Sr$_{2}$ZrTi(BO$_{3}$)$_{4}$ (R$\bar{3}$) by HSE06, on the structure from r2SCAN -> HSE06 electronic dielectric constant 3.28
RuIr$_{2}$ZnGa$_{2}$Ge$_{2}$ (Pnna) by r2SCAN -> magnetic moment 0.00 μ_B/atom
Cd4Te3Se (P-43m) by r2SCAN+rVV10, at 300 K with vibrations -> equilibrium volume at 300 K (r2SCAN + phonons) 33.13 Å³/atom
Gd2CuTiO6 (P21/m), (12-1) surface by r2SCAN -> surface energy 1.32 J/m2
Co$_{5}$Ir (P$\bar{6}$2m) by r2SCAN -> rigidity modulus 101 GPa, Young's modulus E 266 GPa
Ni$_{4}$Be$_{5}$Si$_{2}$ (P$\bar{3}$m1) by PBEsol -> rigidity modulus 91 GPa, Young's modulus E 234 GPa
Ge2Se3 (R-3m) by vdW-DF3-opt2 -> magnetic moment 0.00 μ_B/atom
copper diphosphide (P2$_{1}$/c) by HSE06 -> computed energy gap 1.53 eV [experiment: band gap = 1.51 eV (optical absorption edge at room temperature)]